{"formula": "Br1 I1 Nb1 O1", "case": "two-dimensional crystal", "xc": "PBEsol", "ionization potential [eV]": 5.22}
{"formula": "Ag1 Cl6 Cs2 Y1", "sg": "Fm-3m", "xc": "PBE", "theoretical smallest direct gap [eV]": 4.100}
{"formula": "Hf1 O8 Sn1 Zr2", "sg": "Amm2", "xc": "PBEsol", "theoretical band gap [eV]": 2.87}
{"formula": "C2 Hf1 N3 Nb4", "sg": "R3m", "case": "under 16 GPa", "xc": "r2SCAN", "density of states within about 0.2 eV of the Fermi level [states/eV per atom]": 0.298}
{"formula": "Mn3 Na2 O7", "sg": "P-1", "xc": "r2SCAN", "largest spin moment on one atom [μB]": 2.920}
{"formula": "Mg1 O2 Zn1", "sg": "R-3m", "case": "-1.2% [0001] uniaxial strain", "xc": "PBE0@PBE", "theoretical band gap [eV]": 4.95, "measured": "Mg0.5Zn0.5O (alloy): band gap 4.5 eV (film)"}
{"formula": "Al1 Ga1 Li2 O4", "sg": "C2/m", "case": "-3% equibiaxial strain in (010)", "xc": "PBE", "mean electron effective mass [electron masses]": 0.49}
{"formula": "HfGe2 (hafnium digermanide)", "sg": "Cmcm", "case": "sheared by +1.5% between the [010] and [001] axes", "xc": "SevenNet-0 (machine-learned potential)", "energy relative to the unstrained cell [meV/atom]": 0.379, "shear stress [GPa]": 0.450}
{"formula": "ZrC", "sg": "P63mc", "case": "started as P63mc (form 2)", "xc": "MACE-MPA-0 (machine-learned potential)", "energy relative to the P63mc (form 1) structure [meV/atom]": 6.92}
{"formula": "cubic cadmium fluoride", "case": "+1.6% equibiaxial strain in (111)", "xc": "PET-OMat-S+D3(BJ) (machine-learned potential)", "energy relative to the unstrained cell [meV/atom]": 1.821, "mean in-plane stress, positive in tension [GPa]": 1.350}
{"formula": "Ge6 Pb1 Sn1", "sg": "P3m1", "xc": "PET-OMat-S (machine-learned potential)", "bulk modulus [GPa]": 45}
{"formula": "β-stannous fluoride", "case": "+1% [100] uniaxial strain", "xc": "HSE06@PBE", "theoretical band gap [eV]": 4.24}
{"formula": "Ba4 O10 Pt1 Ti2", "sg": "Cmce", "case": "+3% [010] uniaxial strain", "xc": "r2SCAN", "volume [Å³ per atom]": 15.2, "measured": "unstrained Ba4 O10 Pt1 Ti2 (Cmce): volume 14.81 Å³/atom (diffraction)"}
{"formula": "Al4 Au1 Pd1", "sg": "R-3m", "case": "under 7.5 GPa", "xc": "SCAN", "density of states within about 0.2 eV of the Fermi level [states/eV per atom]": 0.319}
{"formula": "C2 Si1 Ti1", "sg": "P63mc", "xc": "AM05", "theoretical smallest direct gap [eV]": 0.993}
{"formula": "Al1 In3 N4", "sg": "C2/m", "case": "+1% [001] uniaxial strain", "xc": "PBEsol", "volume [Å³ per atom]": 11.6}
{"formula": "Al1 B2 In1 P4", "sg": "R3m", "xc": "PET-MAD-S 1.6 (machine-learned potential)", "remark": "without LO-TO splitting", "highest zone-center phonon frequency [cm⁻¹]": 748}
{"formula": "Al8 As1 P7", "sg": "Cm", "case": "(010) in-plane biaxial strain of +2%, no out-of-plane cell relaxation", "xc": "PET-OMAD-S (machine-learned potential)", "energy relative to the unstrained cell [meV/atom]": 8.849, "mean in-plane stress, positive in tension [GPa]": 3.212}
{"formula": "Co1 Ir1 O6 Sr3", "sg": "R-3c", "xc": "PBE", "net magnetic moment [μB per atom]": 0.36}
{"formula": "Hf1 N4 Ti3", "sg": "C2/m", "case": "-2% equibiaxial strain in (100)", "xc": "r2SCAN", "density of states within about 0.2 eV of the Fermi level [states/eV per atom]": 0.393, "energy relative to the unstrained cell [meV/atom]": 14.37, "mean in-plane stress, positive in tension [GPa]": -11.49}
{"formula": "wurtzite magnesium telluride", "xc": "PBEsol", "remark": "doubtful", "volume [Å³ per atom]": 33.4, "measured": "volume 33.00 Å³/atom (diffraction)"}
{"formula": "cubic cesium lead bromide", "xc": "PBE", "hole mass (harmonic mean over directions) [m_e]": 0.181, "measured": "CsPbBr3 (Pnma): hole mass 0.26 m_e (angle-resolved photoelectron spectroscopy)"}
{"formula": "Hf2 N4 Ta1 Ti1", "sg": "Cmmm", "xc": "PBEsol", "theoretical band gap [eV]": 0.00}
{"formula": "S3 Sb1 Tl3", "sg": "R3m", "xc": "PBE", "formation energy [eV per atom]": -0.34}